Within EAM (force field), cubic PdMo3 [Pm-3m] is found to have a compression modulus of 148 GPa. orthorhombic CoRu3 [Imm2] (+1.5% strain applied along the [010] axis) was studied in PET-OMat-S (machine-learned potential), where its average volume per atom equals 13.1 Å³ per atom. When unstrained ZnS (F-43m) is measured, the highest zone-centre phonon is 276.9 cm⁻¹ (inelastic neutron scattering at room temperature). zinc-blende ZnS [F-43m] (+0.75% shear strain between [001] and [110]) was studied in GGA-PBEsol (remark: without LO-TO splitting), where its maximum zone-center phonon frequency (no LO-TO splitting) equals 281 cm-1. Within vdW-DF-C09, trigonal W2S3Se [P3m1] is found to have a formation energy from the elements of -1.02 eV atom⁻¹. Within SevenNet-l3i5 (machine-learned potential), rhombohedral InScY2N4 [R3m] (under biaxial strain of -2.4% in the (0001) plane) is found to have an energy difference ΔE with respect to the unstrained lattice of 18.30 meV atom⁻¹ and a ⟨σ∥⟩ (tension positive) of -9.233 GPa. A 2D sheet of GeSe (biaxial strain ε∥ = +1.5%) was studied in PET-OMat-S (machine-learned potential) (remark: without LO-TO splitting), where its maximum zone-center phonon frequency (no LO-TO splitting) equals 235 cm-1. Within PET-OMat-S (machine-learned potential), cubic CoMo3 [Pm-3n] is found to have an average volume per atom of 14.5 Å³ per atom. hexagonal Be3InPBi2 [P-6m2] was studied in MACE-MPA-0 (machine-learned potential) (remark: doubtful: it relaxed to a cell whose proportions differ from the given one's by over 8%), where its formation energy from the elements equals 0.18 eV atom⁻¹. orthorhombic MoNb7N8 [Pmm2] (under biaxial strain of +2.4% in the (010) plane) was studied in r²SCAN, where its average DOS within approximately ±0.4 eV of the Fermi level equals 0.226 states/eV per atom, its energy difference ΔE with respect to the unstrained lattice equals 26.49 meV atom⁻¹ and its ⟨σ∥⟩ (tension positive) equals 16.24 GPa. Within MACE-MPA-0 (machine-learned potential), orthorhombic Zr2SnBaO6 [Cmcm] is found to have a formation energy from the elements of -2.96 eV atom⁻¹. Within PET-OMAD-S (machine-learned potential), orthorhombic WTiO5 [Pmm2] is found to have a lowest zone-center optical phonon frequency (negative if imaginary) of -61.83 cm-1. Within GGA-PBE, tetragonal WNbO4 [I-4m2] (under biaxial strain of +1.6% in the (001) plane) is found to have an average volume per atom of 11.8 Å³ per atom.